Task: estimate the HSE03 result for cubic KLaHfTiO6 (F-43m) (external pressure of 6 GPa).
Answer: theoretical smallest direct gap 3.663 eV

Q: What does GW (G₀W₀@PBE) give for berndtite (tin(IV) sulfide) (P-3m1) (uniaxially strained by +2% along [1-100], zero transverse strain)?
A: The theoretical smallest direct gap is 2.362 eV.
In experiments on unstrained SnS2 (CdI2 type (C6), P-3m1), the smallest direct gap is 2.88 eV (direct transition, optical absorption).

Q: What does RPBE+U give for 2H-zinc(II) selenide?
A: The theoretical smallest direct gap is 1.693 eV.
Experimentally, it has a band gap of 2.8 eV (wurtzite, 300 K, direct).

Q: What does LAK give for trigonal Si6GeC5 (P31m) (uniaxially strained by +1.5% along [11-20])?
A: The theoretical smallest direct gap is 2.263 eV.

Q: What does PBE give for trigonal ordered MoSe1.5Te0.5 (P3m1) (+2.4% biaxial strain parallel to (0001), zero out-of-plane strain)?
A: The theoretical smallest direct gap is 0.850 eV.
When MoSe1.5Te0.5 (alloy, P63/mmc) is measured, the optical gap is 1.42 eV (1 layer, photoluminescence peak).

Q: What does GW (G₀W₀@PBEsol) give for Zn2SeTe (P3m1)?
A: The theoretical smallest direct gap is 1.152 eV.
Experiment gives ZnSe0.5Te0.5 (alloy, F-43m) a band gap of 2.12 eV.

Task: estimate the HSE06+D3(BJ) result for trigonal RbAgI2 (P-3m1) (cell parameters taken from RbAgBr2).
Answer: theoretical smallest direct gap 3.829 eV

Task: estimate the PBE0@PBE result for tetragonal ZrOS (zirconium oxysulfide) (P-4m2) (external pressure of 15 GPa).
Answer: theoretical smallest direct gap 4.253 eV